DFT results

crystal; symmetry; functional; V/N [A^3/atom]; measured
MnO2; Pbcn; r2SCAN; 9.0; MnO2 (P42/mnm): volume = 9.25 Å³/atom (diffraction)